Calculated properties

PBE+D3(BJ) predicts that the (110) face of diamond (C) (hydrogen-terminated film, 3.8 Å thick) (remark: doubtful: it includes the strain energy of another functional's geometry) has a surface energy relative to the bulk and H2 molecules of -0.615 J/m².
HSE06 gives rhombohedral LiScS$_2$ in No. 166 a calculated band gap of 2.55 eV.
r2SCAN predicts that a (100)-oriented tetragonal Sr$_2$ZrSnO$_6$ surface in No. 127 (slab thickness = 11.6 Å) has a surface energy of 1.30 J/m².
MACE-MPA-0+D3(BJ) (machine-learned potential) predicts that alpha-cristobalite GeO$_2$ has a volume of 14.9 Å³ per atom. As measured, GeO2 (P42/mnm) has a volume of 9.20 Å³/atom (diffraction).
PBE predicts that a (010)-oriented orthorhombic WMo surface in No. 65 (slab thickness = 6.7 Å) has a surface energy of 3.15 J/m².
HSE06@PBE predicts that As substituting for O in SiGeN2O in P21 (16.7% As) has a calculated widest gap near the Fermi level of 2.011 eV, a calculated gap between filled and empty levels of 1.969 eV, a net spin moment of the cell of 1 μB and a largest spin moment on one atom of 0.308 μB.
HSE03 gives β-Si$_3$N$_4$ in No. 176 a calculated widest gap near the Fermi level of 5.510 eV and a calculated gap between filled and empty levels of 5.510 eV. Experimentally, Si3N4 (amorphous) has a band gap of 5.0 eV (approximate value).
r2SCAN+D4 gives the V$_{\mathrm{O}}^{×}$ defect (site 2 of 2) in rhombohedral Ga$_3$AlO$_6$ in No. 146 (40-atom simulation cell, with respect to the elemental phases) a defect formation energy of 5.85 eV.